First-principles data

Formula; Space group; Case; Theory; Atomic volume [A^3/atom]; observed
Li2InGaSe4; I-4; at 4.5 GPa; optB88-vdW; 22.9; -
NiZnAl₄; I4₁/amd; -; r2SCAN+rVV10; 15.9; -
InAl₂PAs₂; P3m1; -; PET-OMAD-S (machine-learned potential); 23.7; -
CdHg₂Zn₃S₆; P3m1; -; PET-MAD-S 1.6+D3(BJ) (machine-learned potential); 22.2; -
Sr₂Ag₃Al; Cm; -; LDA; 23.4; -
InGaBAlP₄; Pm; -; BLYP; 20.9; -
α-TiPd; -; -1.2% biaxial strain in the (100) plane; PET-MAD-S 1.6 (machine-learned potential); 15.2; unstrained TiPd (Pm-3m): volume 16.08 Å³/atom (diffraction)
SrCaAuAg; Amm2; -; r²SCAN; 28.2; -
Tl₂SeSO₅; P1; -; r2SCAN+rVV10; 18.2; -
TlO; I4/mmm; -; MACE-MPA-0+D3(BJ) (machine-learned potential); 20.7; -
TaIr; Pnma; -; r²SCAN; 16.2; TaIr (Pmma): volume 15.47 Å³/atom (diffraction)
W₂TaVC₂; Cm; -; HSE06; 12.3; -
ScTiCo4; F-43m; -; optB88-vdW; 12.6; -
TiWVC₃; P3m1; -; optB88-vdW; 9.9; -
diamond cubic silicon; Fd3̄m; -; GFN1-xTB (tight binding); 22.0; volume 20.02 Å³/atom (298 K, diffraction)
CdP4; P21/c; -; PBEsol; 20.1; volume 20.67 Å³/atom (diffraction)
InSbSe₂; R3̄m; -; PBEsol; 26.0; -
IrAl₅; Pmmm; -; MACE-MPA-0 (machine-learned potential); 15.0; -
Li5Br4F; R-3m; -; PBEsol; 17.4; -
SnGe₃; P4̄m2; -0.5% biaxial strain in the (001) plane; LDA; 25.4; -
YSbSe₄; P1̄; at 0.5 GPa; rVV10; 28.8; -
Ta₂MoAlN₂; P4/nmm; -; HSE06; 12.1; -
Co₂NiGe₂; R3m; -; r²SCAN; 11.8; -
Lu₂ZnC; P6₃/mmc; -; PET-OMat-S (machine-learned potential); 19.7; -